First-principles data

α-quartz SiO2 [P3121], +1.2% biaxial strain in the (0001) plane by non-SCC DFTB (tight binding) -> cell volume per atom 12.6 Å3/atom [experiment: unstrained SiO2 (P3221): volume = 12.56 Å³/atom (298 K, diffraction)]
ScGaPAs [P3m1, trigonal] by PW91 -> cell volume per atom 25.2 Å3/atom
4H-metallic silver [P6₃/mmc, hexagonal] by SCC-DFTB (tight binding) -> cell volume per atom 19.3 Å3/atom [experiment: volume = 18.04 Å³/atom (diffraction)]
NbRuCo2 [P4/mmm] by GGA-PBEsol -> cell volume per atom 12.5 Å3/atom
hcp osmium, at 1.5 gigapascals by GGA-PBEsol -> cell volume per atom 13.8 Å3/atom [experiment: Os (P63/mmc) at ambient pressure: volume = 13.98 Å³/atom (diffraction)]
TiN (titanium(III) nitride), +1.6% uniaxial deformation along [111] by GFN1-xTB (tight binding) -> cell volume per atom 9.2 Å3/atom [experiment: unstrained TiN (Fm-3m): volume = 9.49 Å³/atom (diffraction)]
ordered PbTe₀.₂₅Se₀.₇₅ [Pm3̄m, cubic] by GGA-PBEsol -> cell volume per atom 29.8 Å3/atom
AuAg₂Sn [P3m1, trigonal] by RPBE -> cell volume per atom 20.9 Å3/atom
Ca₃BN₃ [P4/mmm, tetragonal], (001) biaxial strain, ε = -2.4% by MS2 -> cell volume per atom 14.2 Å3/atom [experiment: unstrained Ca3BN3 (P4/mmm): volume = 14.78 Å³/atom (diffraction)]
cubic boron antimonide by WC -> cell volume per atom 18.2 Å3/atom
3R-calcium disilicide [R3̄m, rhombohedral], -2.4% uniaxial deformation along [112̄0] by GGA-PBEsol -> cell volume per atom 21.6 Å3/atom [experiment: unstrained CaSi2 (P-3m1): volume = 22.25 Å³/atom (diffraction)]
Hf2CuAl [P4/mmm] by GGA-PBEsol -> cell volume per atom 17.1 Å3/atom
elpasolite caesium silver antimony chloride, at 2 gigapascals by r²SCAN -> cell volume per atom 28.9 Å3/atom [experiment: Cs2AgSbCl6 (Fm-3m) at ambient pressure: volume = 30.32 Å³/atom (213 K, diffraction)]
GaAl₂PAs₂ [Cm, monoclinic] by PET-OMAD-S (machine-learned potential) -> cell volume per atom 22.0 Å3/atom
PbCdSe2 [R-3m] by revPBE -> cell volume per atom 27.7 Å3/atom
Li₃Zn₂ [R3̄m, rhombohedral] by SevenNet-0 (machine-learned potential) -> cell volume per atom 15.2 Å3/atom
O3-NaRhO₂ by PET-MAD-S 1.6 (machine-learned potential) -> cell volume per atom 10.6 Å3/atom [experiment: volume = 10.75 Å³/atom (diffraction)]
AlB2-type VB2 [P6/mmm] by GGA-PBEsol -> cell volume per atom 7.7 Å3/atom [experiment: volume = 7.82 Å³/atom (diffraction)]
alpha-calcium metal by GGA-PBEsol -> cell volume per atom 40.6 Å3/atom [experiment: volume = 43.34 Å³/atom (diffraction)]
rhombohedral sodium azide, +1% uniaxial deformation along [0001] by r²SCAN -> cell volume per atom 14.2 Å3/atom
ordered Si₀.₅Ge₀.₅ [P3̄m1, trigonal] by SCAN -> cell volume per atom 21.3 Å3/atom
TiNbMoAl₅ [P4/mmm, tetragonal] by revTPSS -> cell volume per atom 15.7 Å3/atom
Ga2ScInN4 [P4mm] by GGA-PBEsol -> cell volume per atom 10.8 Å3/atom
ordered YAs₀.₂₅P₀.₇₅ [Pm3̄m, cubic] by LDA -> cell volume per atom 21.9 Å3/atom